Task: estimate the DFT-PBEsol result for Hf2Ta3C5 (C2/m).
Answer: cell length a 10.56 Å, lattice constant b 3.183 Å and lattice constant c 7.801 Å

Task: estimate the DFT-PBEsol result for Sn incorporated on the In sublattice (site 4 of 5) in In5AlN6 (P3m1) (doped with 20% tin).
Answer: cell length a 3.470 Å, lattice constant c 17.00 Å, average distance from the impurity site to the 4 nearest atoms 2.133 Å and ΔV_atom/V_atom 1.332 %

Task: estimate the rev-vdW-DF2 result for rhombohedral GeSe (R3m).
Answer: cell length a 3.962 Å and lattice constant c 10.19 Å
In experiments on it, c = 10.01 Å (powder XRD).

Task: estimate the DFT-PBEsol result for Ta5Nb (P2/m).
Answer: cell length a 2.842 Å, lattice constant b 4.632 Å, lattice constant c 8.048 Å, crystallographic density D_x 15.63 g/cc, mean nearest-neighbor separation 2.828 Å and cell angle beta (conventional cell) 90.03 deg

Q: What does PBE+D3(BJ) give for P substituting for S (site 6 of 8) in NbWMo2S8 (P1) (1 in 16)?
A: The cell length a is 3.191 Å, the lattice constant b is 5.532 Å, the lattice constant c is 12.33 Å, the average distance from the impurity site to the 3 nearest atoms is 2.433 Å and the ΔV_atom/V_atom is -0.403 %.

Q: What does DFT-PBEsol give for Ge incorporated on the Al sublattice (next to 8 Al and 4 Ga) in ordered Ga0.25Al0.75 (Cmmm) (1 of 24 replaced)?
A: The cell length a is 5.662 Å, the lattice constant b is 8.196 Å, the lattice constant c is 2.840 Å, the average distance from the impurity site to the 12 nearest atoms is 2.878 Å and the ΔV_atom/V_atom is 0.443 %.

Q: What does DFT-PBE give for C incorporated on the N sublattice (site 3 of 4) in ordered ZnSn0.5Ge0.5N2 (Pc) (doped with 6.25% carbon)?
A: The cell length a is 5.423 Å, the lattice constant b is 6.688 Å, the lattice constant c is 5.689 Å, the average distance from the impurity site to the 4 nearest atoms is 2.071 Å and the ΔV_atom/V_atom is 0.519 %.

Task: estimate the DFT-PBEsol result for As incorporated on the Si sublattice (6-fold site) in IrPtSi2 (P21/m) (1 of 16 replaced).
Answer: cell length a 5.420 Å, lattice constant b 3.584 Å, lattice constant c 6.014 Å, average distance from the impurity site to the 6 nearest atoms 2.531 Å and ΔV_atom/V_atom 0.749 %

Q: What does DFT-PBE give for Zr incorporated on the Sc sublattice in ScBiFe2O6 (R3) (1 of 4 replaced) (remark: not the ground state)?
A: The cell length a is 5.455 Å, the lattice constant c is 14.42 Å, the average distance from the impurity site to the 6 nearest atoms is 2.128 Å and the ΔV_atom/V_atom is 0.709 %.

Q: What does DFT-PBEsol give for B incorporated on the C sublattice (site 3 of 3) in Hf3ZrC3N (R3m) (1 of 12 replaced)?
A: The cell length a is 3.260 Å, the lattice constant c is 31.87 Å, the average distance from the impurity site to the 6 nearest atoms is 2.319 Å and the ΔV_atom/V_atom is 0.641 %.

Task: estimate the DFT-PBEsol result for Pd2GaSb (Pmn21).
Answer: cell length a 3.735 Å, lattice constant b 5.990 Å, lattice constant c 6.232 Å, crystallographic density D_x 9.630 g/cc, mean nearest-neighbor separation 2.571 Å and smallest interatomic separation 2.525 Å

Task: estimate the DFT-PBE result for Sr incorporated on the Y sublattice (site 3 of 5) in LaY5O9 (Cm) (doped with 10% strontium).
Answer: cell length a 14.17 Å, lattice constant b 3.583 Å, lattice constant c 8.836 Å, average distance from the impurity site to the 7 nearest atoms 2.560 Å and ΔV_atom/V_atom 2.194 %

Task: estimate the DFT-PBEsol result for a (001)-oriented film of Co2Pd (slab thickness ca. 12 Å, Miller indices {110} referred to the underlying cubic lattice).
Answer: cell length a 2.588 Å, lattice constant b 3.494 Å, mean nearest-neighbor separation 2.469 Å and height difference Δz between the highest and lowest atoms 10.26 Å

Task: estimate the DFT (r2SCAN) result for Sb incorporated on the Si sublattice in ordered Ge1.5Si1.5N4 (P-6) (1 of 6 replaced).
Answer: cell length a 7.932 Å, lattice constant c 3.065 Å, average distance from the impurity site to the 4 nearest atoms 2.034 Å and ΔV_atom/V_atom 4.249 %

Task: estimate the DFT-PBEsol result for WMoO5 (Amm2).
Answer: cell length a 3.786 Å, lattice constant b 3.735 Å, lattice constant c 12.97 Å, crystallographic density D_x 6.515 g/cc, mean nearest-neighbor separation 1.897 Å and smallest interatomic separation 1.840 Å

Q: What does rVV10 give for HfSnS3Se (P3m1)?
A: The cell length a is 3.735 Å and the lattice constant c is 11.98 Å.

Task: estimate the PBE+D3(BJ) result for NbSeTe (P3m1).
Answer: cell length a 3.515 Å and lattice constant c 25.51 Å

Task: estimate the DFT-PBEsol result for BaTiO3 (Amm2).
Answer: cell length a 3.961 Å, lattice constant b 5.684 Å and lattice constant c 5.707 Å
Experimentally, BaTiO3 (Amm2) has a = 3.984, b = 5.674, c = 5.692 Å (diffraction, on the paper's own axes).

Q: What does DFT-PBEsol give for LiMnVO4 (Cmcm) (remark: not the ground state)?
A: The cell length a is 5.711 Å, the lattice constant b is 8.540 Å, the lattice constant c is 6.264 Å, the crystallographic density D_x is 3.844 g/cc, the mean nearest-neighbor separation is 1.799 Å and the average distance between Mn and its 6 nearest neighbours is 2.117 Å.
When it is measured, a = 5.764, b = 8.742, c = 6.363 Å (297 K, diffraction, on the paper's own axes).

Task: estimate the DFT (r2SCAN) result for ordered Hf0.75Zr0.25O2 (P-42m).
Answer: cell length a 5.067 Å and lattice constant c 5.210 Å

Q: What does DFT-PBE give for Cs2O (R-3m)?
A: The cell length a is 4.264 Å, the lattice constant c is 22.44 Å, the crystallographic density D_x is 3.974 g/cc, the mean nearest-neighbor separation is 2.893 Å and the smallest interatomic separation is 2.893 Å.
As measured, it has a = 4.256, c = 18.99 Å (anti-CdCl2 type, single crystal, single-crystal X-ray diffraction) and a density of 4.71 g/cm³ (anti-CdCl2 type, powder, calculated from measured lattice constants, X-ray density).

Q: What does rVV10 give for Al substituting for Ge in GeSb2Se4 (R3m) (1 in 4)?
A: The cell length a is 4.099 Å, the lattice constant c is 39.74 Å, the average distance from the impurity site to the 3 nearest atoms is 2.403 Å and the ΔV_atom/V_atom is 1.186 %.

Q: What does rev-vdW-DF2 give for ordered Sn0.25Ge0.75S0.25Se0.75 (R3m)?
A: The cell length a is 3.986 Å, the lattice constant c is 40.84 Å, the crystallographic density D_x is 5.368 g/cc, the mean nearest-neighbor separation is 2.709 Å and the mean interlayer distance is 13.61 Å.

Task: estimate the PBE+D3(BJ) result for Pb substituting for In (next to 1 In and 3 Se) in In3GaTe2Se2 (P3m1) (1 in 12).
Answer: cell length a 4.134 Å, lattice constant c 16.75 Å, average distance from the impurity site to the 4 nearest atoms 2.863 Å and ΔV_atom/V_atom 1.234 %